Calculated properties

r2SCAN gives orthorhombic CaN2Si in P2_12_12_1 a formation energy of -1.45 eV/atom.
r2SCAN predicts that trigonal KMoNaO4 in P3 has a net magnetic moment of 0.00 μB/atom.
G0W0@r2SCAN, before the exciton gives tetragonal Ga2MgS4 in I-4 a calculated band gap by G0W0, before the exciton of 4.57 eV.
r2SCAN+D4 predicts that monoclinic Nb2O3 in C2/c has a formation energy of -2.45 eV/atom.
r2SCAN gives tetragonal CaS2Yb in P4/mmm a shear modulus of 48.6 GPa and a Young's modulus of 116 GPa.
r2SCAN+U gives tetragonal Ca3CoO5 in P4/ncc a calculated band gap of 1.28 eV.
DD-r2SCANH gives trigonal F6Li2Si in P312 a calculated band gap of 15.30 eV.
PBE+U linear response gives rhombohedral F3Ni in R-3 (transition: Curie) a Curie-Weiss temperature by linear response of 80 K, a magnon bandwidth by linear response of 416 meV and a spin-wave stiffness by linear response of 242 meV Å².
r2SCAN+rVV10 gives triclinic Cl6F8O4 in P-1 a volume of 17.2 Å³/atom.
r2SCAN predicts that TaIr5BeP in P4/mmm has a shear modulus of 162.5 GPa and a Young's modulus of 418 GPa.
r2SCAN+U gives Cs2CrF4 in Cmce a density of 4.61 g/cm³ and an energy above competing phases of 44 meV/atom.
r2SCAN+rVV10 predicts that EuH2P2O5 in Amm2 (remark: the magnetic order is undecided) has a largest atomic moment of 6.77 μB, a magnetisation of 0.61 T and a lead of parallel spins over the best other order of 0.0 meV per magnetic atom.
r2SCAN predicts that chalcopyrite CuInS2 has a bulk modulus of 74 GPa. As measured, CuInS2 (I-42d) has a bulk modulus of 75 GPa.
r2SCAN+rVV10 gives tetragonal Al2CuPS2 in I-4m2 a net magnetic moment of 0.00 μB/atom.
r2SCANh gives trigonal BC4N in P3m1 a calculated band gap of 4.03 eV.
HSE06 predicts that trigonal MnTe2 in P-3m1 has a density of 6.33 g/cm³. Measurements on MnTe2 (Pa-3) find a density of 6.15 g/cm³ (from lattice constant).